Computed values

With DFT-r2SCAN, we obtain for the (20-3) surface of La8Sc7RhO24 (P-1) a specific surface energy of 1.28 J/m². In the lab, V2WO6 (P42/mnm) shows a volume of 10.54 Å³/atom (diffraction). Calculations on trirutile V2WO6 with DFT-HSE06 yield a volume of 10.6 Å³/atom. Calculations on Ca2Rh3Si5 (C2/c) with DFT-r2SCAN yield a K0 of 135 GPa. Calculations on yttrium hafnate pyrochlore with DFT-HSE06 yield a calculated VBM–CBM gap of 4.80 eV. With r2SCAN+rVV10, we obtain for the (211) surface of KBaTa2O6 (Fm-3m) a specific surface energy of 1.69 J/m². With DFT-r2SCAN, we obtain for neodymium iridate (Fd-3m) a mass per unit volume of 9.28 g/cm3. Experimentally, Zr3Co (Cmcm) has a volume of 19.83 Å³/atom (diffraction). Calculations on Zr3Co (Cmcm) with DFT-r2SCAN yield a volume of 19.9 Å³/atom. Calculations on the (0001) surface of AlGeTe (R-3m) with r2SCAN+rVV10 yield a specific surface energy of 0.12 J/m².